Simulation summary

4H-silicon carbide (P63mc, no. 186), +0.8% uniaxial strain along [11-20]; MEAM (force field); volume 10.4 Å³/atom [experimental value: unstrained SiC (R3m): volume = 10.34 Å³/atom (diffraction)]